Calculated properties

We ran SCAN on Ru4Nb3Ti (Cmmm) (remark: doubtful: it includes the strain energy of another functional's geometry) and found that its formation energy is -0.40 eV/atom.
We ran PET-OMat-S (machine-learned potential) on Ti2WHfO8 (Cmmm) (-3% uniaxial strain along [100]) and found that its volume is 11.4 Å³/atom.
We ran PBEsol on SiGe (Pmma) (-3% biaxial strain in the (100) plane, other dimensions held) and found that its energy relative to the unstrained cell is 26.75 meV/atom and its mean in-plane stress, positive in tension is -7.053 GPa.
When SnHf3O8 (P-4m2) is calculated with MACE-MPA-0 (machine-learned potential), the volume is 11.4 Å³/atom.
When Zr2Sr3O7 (I4/mmm) (on the lattice of Sr3Ti2O7) is calculated with PBE, the mean electron effective mass is 0.47 m_e.
When chalcopyrite LiInTe2 (I-42d) (+4.5% biaxial strain in the (001) plane) is calculated with PBEsol, the energy relative to the unstrained cell is 9.328 meV/atom and the mean in-plane stress, positive in tension is 0.922 GPa.
We ran PET-OMAD-S (machine-learned potential) on BiTlCl4 (Cmmm) and found that its volume is 34.4 Å³/atom.
When Ga2NP (P-3m1) (on the lattice of Al2NP) is calculated with r²SCAN, the density of states within about 0.2 eV of the Fermi level is 0.280 states/eV per atom and the mean Fermi velocity is 10.48 10⁵ m/s.
In the lab, AlAs (F-43m) shows a bulk modulus of 75.3 GPa. When WZ aluminium arsenide is calculated with r²SCAN, the bulk modulus is 76 GPa.
We ran r²SCAN on PdNiCo2Sn4 (P-3m1) and found that its calculated band gap is 0.00 eV.
We ran PW91 on SrCeO3 (strontium cerium oxide) (P3m1) (-1.5% biaxial strain in the (0001) plane) and found that its calculated smallest direct gap is 2.017 eV.
We ran MACE-MPA-0+D3(BJ) (machine-learned potential) on HgCdBr2I2 (P-4m2) (+3% biaxial strain in the (001) plane) and found that its volume is 37.4 Å³/atom.
We ran MACE-MPA-0 (machine-learned potential) on Ga2NAs (Cm) (+0.5% biaxial strain in the (001) plane) and found that its volume is 17.3 Å³/atom.
In experiments on unstrained ZnGeN2 (Pna21), the volume is 11.40 Å³/atom (diffraction). We ran CHGNet 0.3.0+D3(BJ) (machine-learned potential) on orthorhombic zinc germanium dinitride (-1.2% biaxial strain in the (001) plane) and found that its volume is 11.2 Å³/atom.
We ran LDA on AlGa (Cmmm) (remark: doubtful: the k-mesh, or the interpolation on it, may be too coarse) and found that its density of states within about 0.2 eV of the Fermi level is 0.398 states/eV per atom and its mean Fermi velocity is 14.63 10⁵ m/s.
When ScNaRbCsF6 (P42/mmc) is calculated with PBE, the energy relative to the F-43m order is -0.788 meV/atom.
We ran PET-OMat-S (machine-learned potential) on GeSn5 (P3m1) and found that its formation energy is 0.03 eV/atom.
Experiment gives unstrained OsSbS (P21/c) a band gap of 1.2 eV (thermal gap, from data above 700 K, resistivity vs temperature). We ran HSE06@PBE on OsSbS (P21/c) (+4.5% uniaxial strain along [100]) and found that its calculated band gap is 1.66 eV.
When Ni3RuLi3O8 (R-3m) is calculated with r2SCAN+rVV10, the net magnetic moment is 0.29 μB/atom.
When MgZnO2 (R-3m) (-1% uniaxial strain along [0001]) is calculated with PBEsol, the static dielectric constant is 15.7.
When GaIn3Se3S (P3m1) is calculated with SevenNet-0+D3(BJ) (machine-learned potential), the elastic constant C44 is 8.21 GPa.
When B2AlAs3 (Imm2) is calculated with r²SCAN, the longitudinal speed of sound in a polycrystal is 6.992 km/s, the transverse speed of sound in a polycrystal is 4.304 km/s and the elastic Debye temperature is 555.2 K.
Experiment gives unstrained MoWS4 (alloy, P63/mmc) a band gap of 1.4 eV (photoluminescence at ambient conditions). When MoWS4 (P-6m2) (+2.4% biaxial strain in the (0001) plane) is calculated with GW (G0W0@LDA), the calculated band gap is 0.99 eV.
We ran LDA on NbTaO5 (Pmn21) and found that its hole mass (harmonic mean over directions) is 2.234 m_e.